Volume, by material and method

Tl3AgTe2 (P21/c)
- calculated, PET-OMAD-S (machine-learned potential): 29.63 Å³/atom
- calculated, PBEsol: 29.63 Å³/atom
- calculated, r²SCAN+rVV10: 30.56 Å³/atom
- expt.: 30.15 Å³/atom (diffraction)

CdO (Fm-3m)
- calculated, PBEsol: 13 Å³/atom
- calculated, r2SCAN: 13.17 Å³/atom
- calculated, PBE0: 13.01 Å³/atom
- expt.: 12.95 Å³/atom (diffraction)

C16H14N2O4 (P-1)
- calculated, r²SCAN+rVV10: 9.09 Å³/atom
- expt.: 9.72 Å³/atom (173 K, diffraction)

SrSiN2 (P21/c)
- calculated, PBEsol: 13.63 Å³/atom
- calculated, HSE06: 13.75 Å³/atom
- calculated, PBE: 14.13 Å³/atom
- expt.: 13.71 Å³/atom (150 K, diffraction)
- expt.: 13.81 Å³/atom (diffraction)

Cs2PaF7 (C2/c)
- calculated, HSE06: 19.04 Å³/atom
- calculated, r2SCAN: 18.45 Å³/atom
- calculated, PBEsol: 18.17 Å³/atom
- expt.: 18.07 Å³/atom (100 K, diffraction)

SmMgTl (P-62m)
- calculated, r2SCAN: 26.3 Å³/atom
- calculated, PBE: 26.8 Å³/atom
- calculated, r²SCAN+rVV10: 25.94 Å³/atom
- expt.: 25.92 Å³/atom (diffraction)

nitronium nitrate (N2O5)
- calculated, r²SCAN+rVV10: 11.31 Å³/atom
- calculated, PET-MAD-S 1.6+D3(BJ) (machine-learned potential): 11.34 Å³/atom
- calculated, HSE06+D3: 11.99 Å³/atom
- expt.: 11.89 Å³/atom (diffraction)

C10H8N2O2S (P-1)
- calculated, r²SCAN+D3(BJ): 9.999 Å³/atom
- calculated, HSE06+D3(BJ): 10.43 Å³/atom
- calculated, r²SCAN+rVV10: 10.03 Å³/atom
- expt.: 10.55 Å³/atom (100 K, diffraction)

Ca5V3O12F (P-1)
- calculated, r2SCAN: 13.44 Å³/atom
- expt.: 13.58 Å³/atom (diffraction)

GaI3 (P21/c)
- calculated, r²SCAN+D4: 41.71 Å³/atom
- calculated, r²SCAN+rVV10: 40.22 Å³/atom
- expt.: 41.08 Å³/atom (diffraction)

C10H7Br2NO3S (P-1)
- calculated, HSE06+D3: 12.91 Å³/atom
- calculated, r²SCAN+D3(BJ): 12.44 Å³/atom
- calculated, rVV10: 12.35 Å³/atom
- expt.: 13.14 Å³/atom (293 K, diffraction)

C3H9Br2IS (C2/c)
- calculated, PBEsol: 15.34 Å³/atom
- calculated, r2SCAN: 15.45 Å³/atom
- calculated, HSE06: 17 Å³/atom
- expt.: 15.46 Å³/atom (293 K, diffraction)

Ba3Lu2Zn5O11 (F-43m)
- calculated, r2SCAN: 14.49 Å³/atom
- expt.: 14.49 Å³/atom (diffraction)

C14H14Cl2CuN2O2 (P-1)
- calculated, r²SCAN+rVV10: 10.19 Å³/atom
- expt.: 10.87 Å³/atom (297 K, diffraction)

Fe2O3 (C2/c)
- calculated, r²SCAN+U: 10.93 Å³/atom
- calculated, HSE06: 10.84 Å³/atom
- expt.: 10.07 Å³/atom (293 K, diffraction)

La4Au2O9 (Pbcn)
- calculated, r2SCAN: 15.53 Å³/atom
- expt.: 15.46 Å³/atom (diffraction)